{"formula": "SrAuSbTe₃", "sg": "P2₁/m, monoclinic", "xc": "HSE06", "shortest interatomic distance d_min [Å]": 2.867}
{"formula": "Ga₅P₃Sb₂", "sg": "Imm2, orthorhombic", "case": "(0 1 0) facet, film thickness 10.1 Å", "xc": "r2SCAN", "surface energy σ [J/m2]": 0.57}
{"formula": "BaNbAs", "sg": "P4/nmm, tetragonal", "case": "neutral interstitial barium (Baᵢ), 48-atom simulation cell", "xc": "rev-vdW-DF2", "N(E) within ~0.4 eV of EF [states/eV per atom]": 0.496}
{"formula": "CoPd₃Se₆", "sg": "R-3, rhombohedral", "case": "tin atom occupying a palladium lattice site (SnPd) (8-fold site), 1 in every 12 substituted", "xc": "r2SCAN", "N(E) within ~0.4 eV of EF [states/eV per atom]": 0.457}
{"formula": "FeAsSb", "sg": "P2/m, monoclinic", "xc": "MS0", "mean atomic volume [A^3/atom]": 17.3}
{"formula": "Ba₂In₂O₅", "sg": "P4/mmm, tetragonal", "experiment": "Ba2In2O5 (Ima2): optical gap = 2.94 eV (at an unstated temperature, by diffuse reflectance spectroscopy, on a polycrystal)", "xc": "PBEsol0", "calculated maximum gap around the Fermi energy [eV]": 2.029, "calculated HOMO-LUMO energy gap ΔEHL [eV]": 2.029}
{"formula": "SrCa2In2Ge", "sg": "Cmcm", "case": "(010) surface, 17.5 Å film", "xc": "PET-MAD-S 1.6 (machine-learned potential)", "surface energy σ [J/m2]": 0.46}
{"formula": "La2SiO5", "sg": "P21/c", "experiment": "a = 9.332, b = 7.509, c = 7.033 Å (monoclinic X1, 298 K, P21/c setting, powder XRD, on the paper's own axes)", "xc": "HSE06", "unit cell dimension a [Å]": 9.284, "cell parameter along the b axis [Å]": 7.685, "lattice parameter c [Å]": 6.977, "interaxial angle β in the conventional cell [°]": 109.2}
{"formula": "InGaSe₂", "sg": "P-6m2, hexagonal", "case": "sulfur atom occupying a selenium lattice site (SSe) (site 2 of 4), 1 in every 24 substituted", "xc": "rVV10", "calculated HOMO-LUMO energy gap ΔEHL [eV]": 0.000}
{"formula": "MoMn2Al", "sg": "P4/mmm", "case": "(110) surface, 6.2 Å film", "xc": "PBEsol+DMFT", "largest paramagnetic-state d-shell local moment at long times [μB]": 1.733, "highest instantaneous on-site magnetic moment of the d electrons [μB]": 2.580, "quasiparticle mass renormalisation": 2.943}
{"formula": "Zr₆CO", "sg": "R32, rhombohedral", "case": "neutral missing zirconium atom (VZr) (next to 2 O), 32-atom simulation cell", "xc": "optB88-vdW", "N(E) within ~0.4 eV of EF [states/eV per atom]": 0.884}
{"formula": "Mg₄AgIn₅", "case": "(110) slab, thickness ≈ 9 Å, Cd substituted for the outermost In", "xc": "PBEsol", "mean nearest-neighbour distance [Å]": 3.035, "vertical height h between the lowest and highest atoms [Å]": 6.975}
{"formula": "Ni12P5", "sg": "P-1", "xc": "PBEsol", "unit cell dimension a [Å]": 5.006, "cell parameter along the b axis [Å]": 6.520, "lattice parameter c [Å]": 6.520}
{"formula": "CaRuAsF", "sg": "P4/nmm, tetragonal", "case": "(1 0 1) facet, film thickness 10.8 Å", "xc": "AM05", "work function Φ [eV]": 3.83}
{"formula": "LuSc₃C₂F₄", "sg": "Cm, monoclinic", "xc": "RS-DDH", "calculated band gap Eg [eV]": 2.06}
{"formula": "YbNi₄Cd", "sg": "F-43m, cubic", "experiment": "a = 6.975 Å (single crystal, 295 K, powder XRD with Si standard)", "xc": "PBEsol", "unit cell dimension a [Å]": 6.892}
{"formula": "CsClF₆", "sg": "R-3, rhombohedral", "xc": "r2SCAN", "remark": "doubtful", "directional harmonic mean hole mass ⟨1/mh*⟩⁻¹ [m0]": 4.453}
{"formula": "beta-PbO2", "sg": "P42/mnm", "case": "Fe substituting for Pb, 1 in 8", "xc": "HSE12s", "calculated HOMO-LUMO energy gap ΔEHL [eV]": 0.160, "net magnetic moment of the simulation cell (spin only) [μB]": 4, "maximum local spin moment [μB]": 3.873}
{"formula": "Ti₂InS", "sg": "R3m, rhombohedral", "case": "selenium atom occupying a sulfur lattice site (SeS), 1 in every 7 substituted", "xc": "PBEsol", "N(E) within ~0.4 eV of EF [states/eV per atom]": 0.734}
{"formula": "Pt9Cu2Ga", "sg": "P4/mmm", "xc": "r2SCAN", "N(E) within ~0.4 eV of EF [states/eV per atom]": 0.769}
{"formula": "Zr₅Sn₃Si", "sg": "P6₃/mcm, hexagonal", "case": "aluminum atom occupying a silicon lattice site (AlSi), 1 in every 4 substituted", "xc": "r2SCAN+D3(BJ)", "N(E) within ~0.4 eV of EF [states/eV per atom]": 0.566}
{"formula": "Ru3Cu8", "sg": "C2/m", "xc": "HSE06", "N(E) within ~0.4 eV of EF [states/eV per atom]": 0.556}
{"formula": "V₈Au", "sg": "I4/mmm, tetragonal", "case": "(1 1 0) facet, film thickness 18.8 Å", "xc": "rev-vdW-DF2", "N(E) within ~0.2 eV of EF [states/eV per atom]": 1.233}
{"formula": "Sc3Ir2NiSn3", "sg": "P31m", "case": "neutral Sn-on-Ir antisite, 27-atom cell, from the pure elements", "xc": "PET-OMat-S (machine-learned potential)", "formation enthalpy [eV]": 1.54}